## Cs2MgI2Br2 (I4/mmm)
r2SCAN meta-GGA results
static k value: 8

## hexagonal PdWP₂ (P6₃/mmc, No. 194)
DFT-LDA results
density of electronic states g(E) within roughly 0.2 eV on either side of the Fermi level: 0.242 states/eV per atom

## CdHgZn2Te2Se2 (P2)
PBE0 results
transverse acoustic velocity vT in polycrystalline form: 1.807 km s⁻¹
ΘD (elastic): 196.4 K

## tetragonal hafnium(IV) oxide, under biaxial strain of -1.2% in the (100) plane
rev-vdW-DF2 results
volume per atom: 11 Å³ per atom
expt.: unstrained HfO2 (P21/c): volume = 11.53 Å³/atom (diffraction)

## tetragonal dimanganese phosphide (P4/nmm, No. 129), cell parameters taken from Mn₂As
DFT (PBEsol) results
remark: without LO-TO splitting
highest optical phonon frequency at Γ: 369 cm-1

## orthorhombic TaNb₃AsBi₃ (Pmm2, No. 25), +1.2% strain applied along the [010] axis
HSE06 hybrid DFT results
calculated bandgap energy: 0.0 eV

## Ag (Fm-3m), +2% uniaxial strain along [110]
WC results
volume per atom: 17 Å³ per atom
expt.: unstrained Ag (Fm-3m): volume = 16.87 Å³/atom (diffraction)

## tetragonal TiMo₂Pt₂Al₃ (P4mm, No. 99)
r2SCAN meta-GGA results
crystal density: 9.773 g/cc
mean nearest-neighbour (NN) spacing: 2.672 angstrom
a-axis length: 3.238 angstrom
lattice parameter c: 11.52 angstrom
mean distance d_avg of the 14 nearest atoms from the Mo site: 2.866 angstrom

## rhombohedral Lu₂PbI₂ (R3̄m, No. 166), -2.25% biaxial (0001) strain at constant perpendicular cell length
DFT-LDA results
density of electronic states g(E) within roughly 0.2 eV on either side of the Fermi level: 0.226 states/eV per atom

## NiVF6 (R-3), on the lattice of NiWF6
HSE06 hybrid DFT results
largest atomic spin magnetic moment: 1.814 Bohr magnetons

## ScTiRh4Ge4 (Cmmm)
r2SCAN+SOC results
density of electronic states g(E) within roughly 0.4 eV on either side of the Fermi level: 0.552 states/eV per atom

## wurtz-stannite Cu₂CdSiSe₄, +2% strain applied along the [010] axis
HSE06 hybrid DFT results
volume per atom: 23 Å³ per atom